First-principles data

According to GGA-PBE, ordered Al0.75In0.25P in P-43m, #215 (on the lattice of InGa3P4) has a computed band gap of 1.8 eV.
At the LDA level, Ba3ZrHf2O9 in P4/mmm, #123 (-3% uniaxial strain along [001]) shows a computed smallest direct gap of 3.266 eV.
According to GGA-PBEsol, AgGaSn in I4mm, #107 has an energy of formation of 0.0 eV per atom.
According to GGA-PBEsol, Ba2YCu3O8 in P4/mmm, #123 (at 2 GPa) has a density of states within about 0.4 eV of the Fermi level of 0.505 states/eV per atom.
According to revPBE, InAlSb2 in P3m1 (on the lattice of InGaSb2) (remark: without LO-TO splitting) has a top optical phonon of 292 cm⁻¹.
According to LDA, potassium hexabromoselenate in Fm-3m, #225 (+2% uniaxial strain along [110]) has a volume of 29 Å³ per atom. As measured, unstrained K2SeBr6 (Fm-3m) has a volume of 30.91 Å³/atom (diffraction).
At the SevenNet-l3i5 (machine-learned potential) level, WC-type molybdenum mononitride in P-6m2, #187 (remark: without LO-TO splitting) shows a top optical phonon of 367 cm⁻¹.
At the BLYP level, FeCoZnSi in F-43m, #216 (at 9 GPa) shows a density of states at the Fermi level of 1.312 states/eV per atom, a mean Fermi velocity of 2.147 10⁵ m/s, a spin polarisation near the Fermi level of -68.25 % and a largest spin moment on one atom of 2.353 μB.